{"compound": "cubic Pb (metallic lead)", "space_group": "Fm3̄m", "system": "under 1 GPa", "method": "PBE", "DOS within ~0.2 eV of EF [states/eV per atom]": 0.510, "mean Fermi speed [10⁵ m/s]": 13.87}
{"compound": "VPdSi", "space_group": "P4/nmm", "method": "PW91", "DOS within ~0.2 eV of EF [states/eV per atom]": 0.991}
{"compound": "HfZrCN", "space_group": "P3m1", "system": "on the lattice of HfNbCN", "method": "PBEsol", "DOS within ~0.2 eV of EF [states/eV per atom]": 0.296, "mean Fermi speed [10⁵ m/s]": 5.377, "isotropically averaged Drude plasma energy [eV]": 4.691, "unscreened plasma energy in the basal plane [eV]": 3.917, "ħω_p,c [eV]": 5.944, "direction-averaged resistivity scaling figure of merit (ρ0λ) [10⁻¹⁶ Ω m²]": 13.15}
{"compound": "tetragonal LuNi₂Si₂", "space_group": "I4/mmm", "method": "LDA", "DOS within ~0.2 eV of EF [states/eV per atom]": 0.605}
{"compound": "rock-salt HfC", "space_group": "Fm-3m", "system": "+3% shear strain between [001] and [110]", "method": "PW91", "DOS within ~0.2 eV of EF [states/eV per atom]": 0.143}
{"compound": "rhombohedral TaVC₂", "space_group": "R3m", "method": "r2SCAN", "DOS within ~0.2 eV of EF [states/eV per atom]": 0.498, "mean Fermi speed [10⁵ m/s]": 3.748}
{"compound": "MgCu2-type lanthanum dialuminide", "method": "PBE", "DOS within ~0.2 eV of EF [states/eV per atom]": 0.637}
{"compound": "hexagonal Mo₂AlN", "space_group": "P6₃/mmc", "system": "in the unit cell of Ti₂AlN", "method": "r2SCAN", "DOS within ~0.2 eV of EF [states/eV per atom]": 0.900}
{"compound": "Ag2CuSn", "space_group": "I-4m2", "method": "PBEsol", "DOS within ~0.2 eV of EF [states/eV per atom]": 0.255, "isotropic shear modulus μ (Hill approximation) [GPa]": 24.22, "E_VRH [GPa]": 67.55, "C11 [GPa]": 126.9, "C12 [GPa]": 89.85, "C13 [GPa]": 99.87}
{"compound": "B2 LuAu", "space_group": "Pm3̄m", "method": "PBE", "DOS within ~0.2 eV of EF [states/eV per atom]": 0.472, "mean Fermi speed [10⁵ m/s]": 7.187, "isotropically averaged Drude plasma energy [eV]": 5.889, "direction-averaged resistivity scaling figure of merit (ρ0λ) [10⁻¹⁶ Ω m²]": 11.46}
{"compound": "TiP-type zirconium monoarsenide", "space_group": "P6₃/mmc", "system": "biaxial ε∥ = +2.4%, (0001) plane", "method": "PBEsol", "DOS within ~0.2 eV of EF [states/eV per atom]": 0.337, "strain energy [meV per atom]": 12.59, "mean biaxial stress (tension positive) [GPa]": 4.118}
{"compound": "hexagonal VP (vanadium monophosphide)", "space_group": "P6₃/mmc", "system": "in the unit cell of TiP", "method": "PBEsol", "DOS within ~0.2 eV of EF [states/eV per atom]": 1.128}
{"compound": "cubic Ba (barium metal)", "space_group": "Im3̄m", "system": "under 4.5 GPa", "method": "revTPSS", "DOS within ~0.2 eV of EF [states/eV per atom]": 1.289, "mean Fermi speed [10⁵ m/s]": 4.346}
{"compound": "Li2RhAl", "space_group": "F-43m", "system": "on the lattice of Li2AgAl", "method": "PBEsol", "DOS within ~0.2 eV of EF [states/eV per atom]": 0.371, "mean Fermi speed [10⁵ m/s]": 7.096}
{"compound": "rock-salt LaTe", "space_group": "Fm-3m", "method": "MS2", "DOS within ~0.2 eV of EF [states/eV per atom]": 0.641, "mean Fermi speed [10⁵ m/s]": 7.061}
{"compound": "HfCu2In", "space_group": "Fm-3m", "method": "PBEsol", "DOS within ~0.2 eV of EF [states/eV per atom]": 0.316, "mean Fermi speed [10⁵ m/s]": 7.459, "isotropic shear modulus μ (Hill approximation) [GPa]": 56.16, "E_VRH [GPa]": 148.7, "C11 [GPa]": 184.0, "C12 [GPa]": 119.6}
{"compound": "cubic Ta₃NbC₄", "space_group": "Pm3̄m", "method": "PBEsol", "remark": "doubtful", "DOS within ~0.2 eV of EF [states/eV per atom]": 0.315}
{"compound": "δ′-niobium mononitride", "system": "biaxial ε∥ = +1%, (0001) plane", "method": "PBE", "DOS within ~0.2 eV of EF [states/eV per atom]": 0.218, "mean Fermi speed [10⁵ m/s]": 4.572, "strain energy [meV per atom]": 4.394, "mean biaxial stress (tension positive) [GPa]": 6.810}
{"compound": "body-centered cubic niobium metal", "system": "under 15 GPa", "method": "LDA", "DOS within ~0.2 eV of EF [states/eV per atom]": 1.354, "mean Fermi speed [10⁵ m/s]": 6.151, "isotropically averaged Drude plasma energy [eV]": 10.18, "direction-averaged resistivity scaling figure of merit (ρ0λ) [10⁻¹⁶ Ω m²]": 3.595, "measured": "Nb (Im-3m) at ambient pressure: plasma energy = 7.21 eV (from infrared Drude fit, optical), product of resistivity and mean free path = 3.72 10⁻¹⁶ Ω m² (the material constant of Mayadas et al.)"}
{"compound": "hexagonal LiPd", "space_group": "P6̄m2", "method": "PBEsol", "DOS within ~0.2 eV of EF [states/eV per atom]": 0.329, "mean Fermi speed [10⁵ m/s]": 7.525, "isotropically averaged Drude plasma energy [eV]": 6.323, "unscreened plasma energy in the basal plane [eV]": 7.349, "ħω_p,c [eV]": 3.457, "direction-averaged resistivity scaling figure of merit (ρ0λ) [10⁻¹⁶ Ω m²]": 10.29}
{"compound": "tetragonal HfTiC₂", "space_group": "P4/nmm", "method": "WC", "DOS within ~0.2 eV of EF [states/eV per atom]": 0.150}
{"compound": "Zr2HfC3", "space_group": "I4/mmm", "method": "LDA", "DOS within ~0.2 eV of EF [states/eV per atom]": 0.142}
{"compound": "cubic Nb₃Os", "space_group": "Pm3̄n", "system": "in the unit cell of Mo₃Os", "method": "r2SCAN", "DOS within ~0.2 eV of EF [states/eV per atom]": 0.579}
{"compound": "tetragonal RuCoSi₂", "space_group": "P4/mmm", "method": "WC", "DOS within ~0.2 eV of EF [states/eV per atom]": 0.456, "mean Fermi speed [10⁵ m/s]": 3.910}